{"formula": "CoCu", "sg": "No. 194", "case": "+1.6% uniaxial strain along [1-100]", "xc": "MACE-MPA-0 (machine-learned potential)", "E_strained − E_unstrained [meV per atom]": 1.776, "uniaxial tensile stress (negative in compression) [GPa]": 3.149}
{"formula": "YMn2O4", "sg": "No. 15", "xc": "DFT-PBE", "remark": "not the ground state; doubtful", "hole effective mass m_h* harmonically averaged over directions [mₑ]": 1.953}
{"formula": "PdAg4Cd2In", "sg": "No. 166", "xc": "DFT-PBEsol", "D(E) averaged from about 0.2 eV below to about 0.2 eV above E_F [states/eV per atom]": 0.294}
{"formula": "Cs5RbBr6", "sg": "No. 10", "case": "on the lattice of Cs5RbI6", "xc": "DFT-PBE", "conduction-band effective mass [mₑ]": 0.37}
{"formula": "SnFeGe", "sg": "Ima2", "case": "spins alternating (110) planes", "xc": "DFT-PBEsol", "ρ_calc [g/cc]": 8.510, "mean NN distance [angstrom]": 2.595}
{"formula": "TiNbRu4Al2", "sg": "No. 166", "case": "+0.5% biaxial strain in the (0001) plane", "xc": "DFT-PBE", "D(E) averaged from about 0.2 eV below to about 0.2 eV above E_F [states/eV per atom]": 0.567, "E_strained − E_unstrained [meV per atom]": 0.853, "average in-plane stress (tensile positive) [GPa]": 1.835}
{"formula": "InB7N8", "sg": "No. 38", "case": "at 2 GPa", "xc": "rev-vdW-DF2", "first-shell N bond distance (max.) [angstrom]": 1.571, "ΔV/V [%]": -4.607}
{"formula": "Mg3PAs", "sg": "No. 25", "case": "-3% biaxial strain in the (010) plane", "xc": "SevenNet-l3i5 (machine-learned potential)", "volume per atom [A^3/atom]": 22.3}
{"formula": "BeMg3O4", "sg": "No. 156", "xc": "DFT-PBE", "remark": "doubtful: it includes the strain energy of another functional's geometry", "formation energy per atom [eV/atom]": -2.55}
{"formula": "W5Mo2", "sg": "No. 69", "case": "+2.4% uniaxial strain along [010]", "xc": "DFT-r2SCAN", "volume per atom [A^3/atom]": 16.0}
{"formula": "Nb3HfO8", "sg": "No. 71", "xc": "MACE-MPA-0 (machine-learned potential)", "bulk modulus B_0 [GPa]": 222}
{"formula": "B2 AuMg", "sg": "Pm-3m", "case": "+3.6% uniaxial strain along [001]", "experiment": "unstrained AuMg (Pm-3m): volume 17.31 Å³/atom (diffraction)", "xc": "revPBE+D3(BJ)", "volume per atom [A^3/atom]": 16.7}